| Formula | Symmetry | System | Theory | Remark | Result | measured |
|---|---|---|---|---|---|---|
| CsRbLi$_{4}$I$_{6}$ | C2/m, No. 12 | - | DFT (PBE) | - | mean electronic dielectric constant ε$_{∞}$ 3.315; orientationally averaged refractive index in the long-wavelength limit 1.821 | - |
| MnP-type platinum silicide(010) slab | - | 7.3 Å thick | PW91 | doubtful: it includes the strain energy of another functional's geometry | surface energy 1.48 J m-2 | - |
| ordered Mg$_{0.25}$Zn$_{0.75}$O | Pm, No. 6 | neutral lithium at an interstitial site ($\mathrm{Li_{i}}$), 32-site supercell, all Δμ = 0 relative to the elemental phases | MACE-MPA-0 (machine-learned potential) | - | ΔE$_{f}$ -0.10 eV | - |
| rock-salt scandium mononitride(110) slab | - | 9.5 Å thick | DFT (LDA) | - | calculated min. direct gap 0.685 eV | bulk ScN (rock-salt, Fm-3m): smallest direct gap = 2.1 eV |
| Föppl-structure lithium peroxide(11-20) slab | - | 7.9 Å thick | HSE06@PBE | - | calculated min. direct gap 4.040 eV | bulk LiO (P63/mmc): optical gap = 3.0 eV (powder, 295 K, UV/Vis diffuse reflectance) |
| B$_{2}$NP(11-20) slab | P3m1, No. 156 | 4.3 Å thick | PET-MAD-S 1.6 (machine-learned potential) | - | surface energy 0.57 J m-2 | - |
| GaSb | P4/mmm | (110) surface, 11.6 Å film | PBEsol+D3(BJ) | - | WF 4.39 eV | GaSb (F-43m): work function = 4.55 eV (single crystal, (110) face, p-type) |
| CoNi$_{4}$Al$_{5}$(110) slab | P4/m, No. 83 | 18.3 Å thick | DFT (PBE) | - | surface energy 2.07 J m-2 | - |
| fcc nickel(111) slab | - | 13.8 Å thick | DFT (LDA) | - | average distance from each atom to its closest neighbor 2.411 Å; distance between the top and bottom atomic planes of the slab 11.82 Å; shortest nearest-neighbor distance 2.403 Å | - |
| rock-salt zirconium mononitride | - | boron atom occupying a nitrogen lattice site ($\mathrm{B_{N}}$), sublattice concentration 1/16 | rVV10 | doubtful | substitution energy E$_{sub}$ 2.10 eV | - |
| PbCdSSe | R3m | - | DFT (PBEsol) | - | lattice constant a 4.074 Å; cell length c 19.91 Å; D$_{calc}$ 7.496 g/cc; average distance from each atom to its closest neighbor 2.814 Å; shortest nearest-neighbor distance 2.732 Å | - |
| ordered ZnSe$_{0.5}$Te$_{0.5}$ | P3m1, No. 156 | - | WC | - | c$_{44}$ 19.03 GPa | - |
| Lu$_{2}$TaNbO$_{8}$ | P2, No. 3 | neutral niobium on the lutetium site ($\mathrm{Nb_{Lu}}$) (site 2 of 2), 24-atom simulation cell | DFT (PBE) | - | total spin moment per cell 1.999 μ_B; max. atomic spin moment m$_{s}$ 1.131 μ_B | - |
| Pt2Mo-type VNi$_{2}$ | Immm, No. 71 | - | DFT (PBEsol) | - | average DOS within approximately ±0.2 eV of the Fermi level 0.847 states/eV per atom; average Fermi velocity 3.508 10⁵ m/s | - |
| Hf$_{2}$WTiC$_{4}$(010) slab | C2/m, No. 12 | 4.8 Å thick | DFT (PBE) | - | average DOS within approximately ±0.2 eV of the Fermi level 0.492 states/eV per atom | - |
| Mo2GeSi3 | Amm2 | - | DFT (PBEsol) | doubtful | average DOS within approximately ±0.2 eV of the Fermi level 0.098 states/eV per atom | - |